First-principles data

## Mg3Ir2H5 (Cm, No. 8)
r2SCAN meta-GGA results
volume per atom: 10.0 Å³/atom

## Li2Mg4Hf9N14 (P-3m1, No. 164)
r²SCAN+rVV10 results
smallest eigenvalue of the plasma frequency tensor: 0.02 eV
flat-surface solar absorptance: 47 %
plasmonic quality factor −ε_1/ε_2 at 633 nm: 2.15
reflectivity R(λ = 633 nm): 34 %
visible light transmission (VLT) at 10 nm film thickness: 94 %
reflectance difference between polarizations at 633 nm: 86 points

## spinel MgIn2Se4
r2SCAN meta-GGA results
high-frequency dielectric constant: 6.82

## Ac2TiGe2O9 (I222)
r²SCAN, for one domain at 0 K results
absolute c-axis piezoelectric strain coefficient d_33: 0.0 pC/N

## Mg(N3)2 (Pnnm, No. 58)
r2SCAN meta-GGA results
formation enthalpy: 0.02 eV per atom

## NaSrTi2VSiO10 (C2, No. 5)
r2SCAN meta-GGA results
G-modulus: 43 GPa
elastic modulus (E): 113 GPa

## AuSbTe (C2/c, No. 15)
r2SCAN meta-GGA results
volume per atom: 28.4 Å³/atom

## MgZnAsF (Cmcm, No. 63)
r²SCAN+rVV10 results
formation enthalpy: -1.62 eV per atom

## Li2HgPb (Fm-3m, No. 225)
r²SCAN+rVV10 results
remark: metallic, and in good metals electrons carry most of the heat
Debye velocity v_D: 1.44 km/s
maximum sound velocity over all directions: 3.01 km/s
speed of the slowest acoustic mode in its slowest direction: 0.82 km/s
longitudinal acoustic impedance of the polycrystalline aggregate: 24.0 MRayl
minimum lattice thermal conductivity at 300 K (Cahill model): 0.40 W/m-K

## CsWO3F (P1, No. 1)
HSE06 hybrid DFT results
calculated direct band gap: 3.85 eV

## La4MgO6Te (P4/mmm, No. 123)
r2SCAN meta-GGA results
formation enthalpy: -3.33 eV per atom

## NbI2Cl3 (Pmmn, No. 59)
r²SCAN+rVV10, at 0 K, by one route results
P_s: 0.0 μC/cm²

## La4C3Br2 (C2/m)
r2SCAN meta-GGA results
total magnetic moment per atom: 0.00 μB per atom

## Li2MgSnTe4 (I-4, No. 82)
G0W0 with spin-orbit coupling results
calculated electronic band gap: 2.31 eV

## NaLaCd2O4 (P2/m)
HSE06 hybrid DFT results
formation enthalpy: -1.84 eV per atom

## K2NbO3(OH) (P21, No. 4)
r2SCAN meta-GGA results
ρ: 3.69 g/cm^3
E_hull (compound itself excluded from the hull): -11 meV per atom
crystal binding energy relative to isolated atoms: 5.02 eV per atom

## ZrCo3B2 (P6/mmm), compare: mixture
BEEF-vdW against the same mixture results
formation energy from competing phases (BEEF-vdW): -2 meV per atom

## CaSnN2 (P63/mmc, No. 194)
r2SCAN meta-GGA results
largest principal effective mass of holes: 3.00 m_e
energy separation between the highest and second-highest valence bands at the VBM k-point: 0.17 eV
smallest splitting between the lowest and next conduction bands near the conduction band minimum: 0.51 eV
smallest separation ΔE_min to the next band for near-edge hole states: 0.05 eV

## LiZnInS2 (R3m, No. 160)
r²SCAN, of the electrons alone results
index of refraction: 2.506
optical anisotropy Δn: 0.035

## BaPbO2 (C2/c)
r²SCAN+rVV10 results
formation enthalpy: -2.09 eV per atom

## LiCoF4 (Cmmm, No. 65)
r²SCAN+U results
largest atom-resolved magnetic moment: 3.10 Bohr magnetons
magnetic polarization J: 0.00 T
energy gain of the FM state over the most stable alternative spin configuration: -3 meV per magnetic atom
measured: LiCoF4 (P21/c): ordered moment = 3.62 μB (for Co, 2 K, neutron powder diffraction)

## CsKHfCl6 (P21/m, No. 11)
r2SCAN meta-GGA results
total magnetic moment per atom: 0.00 μB per atom

## CsTlTi2O5 (Cm, No. 8), start: r²SCAN
G₀W₀@r²SCAN results
minimum direct gap from r²SCAN-based G₀W₀: 4.74 eV
E_g,dir − E_g (G0W0 on r2SCAN): 0.00 eV

## NbSF3 (Imm2)
HSE06 hybrid DFT results
calculated direct band gap: 3.64 eV